Calculated properties

| Compound | System | Theory | Mean atomic volume [A^3/atom] | observed |
|---|---|---|---|---|
| defect chalcopyrite In2CdTe4 | +1.6% [001] uniaxial strain | r²SCAN | 36.5 | unstrained In2CdTe4 (I-4): volume = 34.10 Å³/atom (diffraction) |